DFT results

Within DFT-PBE, Cs2Zn3N2S in P6/mmm, No. 191 is found to have a mean atomic volume of 31 Å³/atom.
ScInGaN3 in P3m1, No. 156 was studied in SCAN, where its mean atomic volume equals 11 Å³/atom.
Within SevenNet-l3i5 (machine-learned potential), NaLaSn2O6 in Fm-3m (at 2.5 GPa) is found to have a mean atomic volume of 13 Å³/atom.
Within GFN1-xTB (tight binding), Ti4CN3 in Pm-3m (at 7.5 GPa) is found to have a mean atomic volume of 9 Å³/atom.
Hf3ZrS3Se5 in P3m1 was studied in PBE+D3(BJ), where its mean atomic volume equals 23 Å³/atom.
Ge3Si11 in R3m, No. 160 ([0001] axis strained uniaxially by +0.5%) was studied in SevenNet-l3i5 (machine-learned potential), where its mean atomic volume equals 21 Å³/atom.
Within DFT-r2SCAN, hcp Co in P63/mmc (+1.6% biaxial strain in the (0001) plane) is found to have a mean atomic volume of 11 Å³/atom. In experiments on unstrained Co (P63/mmc), the volume is 11.07 Å³/atom (diffraction).
Within DFT-r2SCAN, ordered Hf0.2Ti0.8N in I4/m, No. 87 ([001] axis strained uniaxially by +3%) is found to have a mean atomic volume of 10 Å³/atom.
Within SevenNet-l3i5 (machine-learned potential), ordered In0.5Ga0.5P0.5Sb0.5 in R3m, No. 160 ([11-20] axis strained uniaxially by +1.5%) is found to have a mean atomic volume of 28 Å³/atom.
ordered Mg0.5Hg0.5Te5 in C2/m, No. 12 was studied in PET-OMAD-S (machine-learned potential), where its mean atomic volume equals 31 Å³/atom.
Within GFN1-xTB (tight binding), Ti8N5 in P-4m2, No. 115 (-0.75% (100) biaxial strain) is found to have a mean atomic volume of 11 Å³/atom.
silicon dioxide in Pna21, No. 33 (-3% (001) biaxial strain) was studied in Vashishta (force field), where its mean atomic volume equals 13 Å³/atom. As measured, unstrained SiO2 (P3221) has a volume of 12.56 Å³/atom (diffraction).
WSTe in R3m, No. 160 (+0.5% (0001) biaxial strain) was studied in r²SCAN+rVV10, where its mean atomic volume equals 22 Å³/atom.
ordered Ba0.5Sr0.5VO3 in Fm-3m, No. 225 was studied in PET-OMat-S (machine-learned potential), where its mean atomic volume equals 12 Å³/atom.
24R-zinc sulphide ([0001] axis strained uniaxially by +1%) was studied in Stillinger-Weber (force field), where its mean atomic volume equals 20 Å³/atom. Experimentally, unstrained ZnS (16-layer polytype, P63mc) has a volume of 19.78 Å³/atom (diffraction).
Within DFT-PBE, TaWMo2 in P2/m, No. 10 (-1% (001) biaxial strain) is found to have a mean atomic volume of 16 Å³/atom.
Within PBE+D3(BJ), WPtSe2Te2 in P3m1, No. 156 is found to have a mean atomic volume of 22 Å³/atom.
Within PBE+U, InMnO3 in P63cm is found to have a mean atomic volume of 12 Å³/atom.
trigonal selenium in P3221, No. 154 was studied in PBE+D3(BJ), where its mean atomic volume equals 24 Å³/atom. Experimentally, Se (P3221) has a volume of 26.10 Å³/atom (diffraction).
Within SevenNet-l3i5 (machine-learned potential), ordered Ba0.5Sr0.5ZrO3 in Amm2, No. 38 (+1.5% (001) biaxial strain) is found to have a mean atomic volume of 15 Å³/atom.
Within DFT-r2SCAN, ordered In0.25Al0.75N in P3m1, No. 156 is found to have a mean atomic volume of 12 Å³/atom.
ordered In0.5Ga0.25Al0.25N in Pm, No. 6 ([010] axis strained uniaxially by +2%) was studied in GFN1-xTB (tight binding), where its mean atomic volume equals 15 Å³/atom.
Within DFT-r2SCAN, TaNb3As2P2 in Pmm2 (+1.2% uniaxial strain along [001]) is found to have a mean atomic volume of 17 Å³/atom.
Within DFT-r2SCAN, VPt2Si3 in Pmc21, No. 26 (+2% (001) biaxial strain) is found to have a mean atomic volume of 15 Å³/atom.
hexagonal praseodymium sesquioxide ([1-100] axis strained uniaxially by -1.5%) was studied in DFT-PBE, where its mean atomic volume equals 15 Å³/atom. Measurements on unstrained Pr2O3 (P321) find a volume of 15.40 Å³/atom (diffraction).
Within DFT-PBEsol, Ru2SnSeS2 in Pc (+3% uniaxial strain along [010]) is found to have a mean atomic volume of 18 Å³/atom.
Within vdW-DF-cx, 1T-platinum diselenide in P-3m1, No. 164 (-2% (0001) biaxial strain) is found to have a mean atomic volume of 21 Å³/atom. In experiments on unstrained PtSe2 (P-3m1), the volume is 20.18 Å³/atom (diffraction).
ordered Hf0.25Ti0.25Zr0.5O2 in P-42m, No. 111 ([001] axis strained uniaxially by -1%) was studied in optB88-vdW, where its mean atomic volume equals 11 Å³/atom.
FeCoMn2 in F-43m, No. 216 (-1% (111) biaxial strain) was studied in DFT-PBE, where its mean atomic volume equals 11 Å³/atom.
Cd2ZnS3 in I-4m2 (-1.5% biaxial strain in the (001) plane) was studied in DFT-PBE, where its mean atomic volume equals 24 Å³/atom.
VWSe2Te2 in P3m1, No. 156 was studied in PBE+D3(BJ), where its mean atomic volume equals 22 Å³/atom.
Within PBE+U, suzukiite (BaVSi2O7) is found to have a mean atomic volume of 14 Å³/atom.